Simulation summary

We ran HSE06 hybrid DFT on a sheet of HfSe2 and found that its EA is 4.77 eV.
We ran MACE-MPA-0 (machine-learned potential) on GeO4Zr in I-4m2 and found that its G_Hill is 53.04 GPa, its Young's modulus (Voigt–Reuss–Hill average) is 143.6 GPa, its single-crystal elastic constant C11 is 256.5 GPa, its single-crystal elastic constant C12 is 108.1 GPa, its single-crystal elastic constant C13 is 129.5 GPa and its single-crystal elastic constant C33 is 229.0 GPa.
When Be3MgO4 in Amm2 is calculated with MACE-MPA-0 (machine-learned potential), the lowest zone-centre optic mode frequency (negative when imaginary) is 134.3 cm-1.
We ran DFT (PBE) on Fe6Ge6Sc in P6/mmm and found that its V/N is 13.7 Å^3/atom. In the lab, it shows a volume of 13.66 Å³/atom (diffraction).